Calculated properties

PBEsol predicts that Ca1 Mg1 S3 Sr1 (space group C2/c) has a V/N of 22.2 A^3/atom.
MS0 predicts that I2 K1 O6 Rb1 (space group Pm) has a V/N of 18.3 A^3/atom.
r²SCAN predicts that At1 Hg1 (space group F-43m) has a V/N of 49.4 A^3/atom.
PBEsol gives GaAl5P5As (space group Cm) (+2% biaxial strain in the (001) plane) a V/N of 21.4 A^3/atom.
SG4 gives C2 Hf1 Mo1 (space group P63/mmc) a V/N of 10.9 A^3/atom.
PBEsol predicts that Fe2 Mn2 Ni1 Pd1 (space group P2/m) (remark: doubtful: two programs disagree under PBEsol) has a V/N of 11.2 A^3/atom.
SCAN+rVV10 predicts that Ag1 Al2 Au1 O4 (space group P-6m2) ((1+1) SL) has a V/N of 10.9 A^3/atom.
MACE-MPA-0 (machine-learned potential) predicts that Ag1 Au2 Ga2 Sc1 (space group P-3m1) has a V/N of 18.1 A^3/atom.
PBEsol predicts that kotulskite (PdTe) (space group P63/mmc) (-1.5% uniaxial strain along [0001]) has a V/N of 20.9 A^3/atom. Experimentally, unstrained PdTe (P63/mmc) has a volume of 21.17 Å³/atom (diffraction).
PET-MAD-S 1.6 (machine-learned potential) gives MgZnSeS (space group I41md) a V/N of 18.3 A^3/atom.
rSCAN predicts that Be1 Ge1 K2 Te4 (space group I-4) has a V/N of 33.8 A^3/atom.
HSE06 predicts that Ag2 Al2 Mg1 (space group C2/m) (pressure: 3 GPa) has a V/N of 17.1 A^3/atom.